alpha-N₄Si₃; DD-r2SCANH; calculated direct band gap 7.257 eV [experimental value: optical gap 5.6 eV (powder, diffuse reflectance edge)]
tetragonal Co₂MnNi (space group P4/mmm); PBEsol; longitudinal wave speed cL in a polycrystal 6.735 km s⁻¹; shear sound speed (polycrystalline) 3.822 km s⁻¹; Debye temperature ΘD from the average sound velocity 581.4 K
AlGaBr6 (space group Fm-3m); PBEsol; atomic volume 32.4 Å³ per atom
NiPtPd4Au2 (space group I4/mmm); PET-OMat-S (machine-learned potential); atomic volume 15.5 Å³ per atom
tetragonal GeIr₂SiSr (space group I4mm); HSE06; bulk elastic modulus 116 GPa
rhombohedral Bi₂Sr₃ (space group R3̄c); r2SCAN; density 4.878 g cm⁻³; average nearest-neighbor distance ⟨dNN⟩ 3.324 Å; unit-cell edge length a 8.573 Å; c 21.85 Å; shortest interatomic distance involving Bi 3.324 Å
monoclinic GeO₅SnZn (space group C2/c); r2SCAN; density 5.367 g cm⁻³; average nearest-neighbor distance ⟨dNN⟩ 1.822 Å; unit-cell edge length a 7.640 Å; b-axis lattice constant 8.367 Å; c 7.481 Å; β angle of the conventional unit cell 119.4 degrees
tetragonal Cl₆IN (space group P4̄2₁m); M08-SO; calculated direct band gap 5.490 eV
monoclinic Co₄Ge₄TiZr₃ (space group Pm), +1.6% uniaxial strain along [100]; MACE-MPA-0 (machine-learned potential); atomic volume 15.3 Å³ per atom
tetragonal NbPb₂TaY₂ (space group P4̄m2); PET-MAD-S 1.6 (machine-learned potential) (remark: without LO-TO splitting); highest optical phonon frequency at Γ 187 cm^-1
Ti5Si (space group Cmmm); SOGGA11 (remark: doubtful: the average over energy may be far from the value at the Fermi level itself, and can even change the other way); average DOS within approximately ±0.2 eV of the Fermi level 1.187 states/eV per atom
ReFe (space group Pmma); LDA; calculated bandgap 0.00 eV
rhombohedral CGa₂Hf₂ (space group R3̄m); rMS-RPBEl; atomic volume 17.4 Å³ per atom
orthorhombic Rh₃VZr₂ (space group Immm); r2SCAN; E_f -0.68 eV atom⁻¹
tetragonal CrLi₂O₄Pb (space group I4̄2m); HSE06; atomic volume 12.1 Å³ per atom
Sc2Rh4ZnAl (space group P4/mmm); MACE-MPA-0 (machine-learned potential) (remark: without LO-TO splitting); highest optical phonon frequency at Γ 317 cm^-1
orthorhombic NiSi (space group Pmmn), +3.6% shear strain between [010] and [100]; r2SCAN; average nearest-neighbor distance ⟨dNN⟩ 2.333 Å; shortest Si–neighbor distance in the first coordination shell 2.333 Å; d_max from Si to its first coordination shell 2.410 Å
trigonal Al₂La₃O₉Ti (space group P3̄m1), at 3 GPa; PBEsol; net spin moment 0.06 μB/atom
Ti2WHf3 (space group P4/mmm); BEEF-vdW; E_f 0.14 eV atom⁻¹
rutile WO2 (space group P42/mnm), +1% biaxial strain in the (100) plane; r2SCAN; atomic volume 11.2 Å³ per atom [experimental value: unstrained WO2 (P21/c): volume 11.09 Å³/atom (diffraction)]
trigonal BiO₆SrTa (space group P312); r2SCAN; CBM effective mass 0.50 m0
monoclinic NbPtS₄ (space group P2/m); r2SCAN; calculated bandgap 0.00 eV
cubic Li₇Pt (space group Fm3̄m), +1% biaxial strain in the (001) plane; MACE-MPA-0 (machine-learned potential); ΔE vs. the undeformed cell 0.106 meV atom⁻¹; average in-plane stress (tensile positive) 0.099 GPa
hexagonal AuC₂GeHf₄ (space group P6̄m2), +3% biaxial strain in the (0001) plane, other dimensions held; HSE06; calculated bandgap 0.00 eV
RbReO4 (space group I41/a), +2% biaxial strain in the (100) plane; GW (G0W0 from PBE); calculated direct band gap 7.253 eV
GaBPAs (space group R3m), +2.4% biaxial strain in the (0001) plane, other dimensions held; GLLB-SC; calculated bandgap 1.37 eV
Co2Ir2NiAg (space group Amm2); BEEF-vdW; average DOS within approximately ±0.2 eV of the Fermi level 1.341 states/eV per atom; spin polarisation of the electronic states near the Fermi level -20.91 %; largest atomic spin magnetic moment 1.658 μ_B
monoclinic CrV₁₀ (space group C2/m); r2SCAN; average DOS within approximately ±0.4 eV of the Fermi level 1.478 states/eV per atom; GH 28.13 GPa; VRH-averaged elastic modulus E 80.61 GPa; Voigt-Reuss-Hill Poisson ratio ν_VRH 0.433; longitudinal wave speed cL in a polycrystal 6.040 km s⁻¹; shear sound speed (polycrystalline) 2.082 km s⁻¹
monoclinic HgMgSe₆Te₄Zn₈ (space group C2); HSE06; atomic volume 26.3 Å³ per atom
tetragonal Cu₂Ga₁₂LaSr (space group I4/mmm); PET-OMAD-S (machine-learned potential); atomic volume 18.4 Å³ per atom
rhombohedral GaSe₂Ta₂ (space group R3̄m), -1.5% biaxial strain in the (0001) plane; OFR2; average DOS within approximately ±0.2 eV of the Fermi level 0.450 states/eV per atom
C3H5I5NNb (space group Pna21); LDA; CBM effective mass 2.32 m0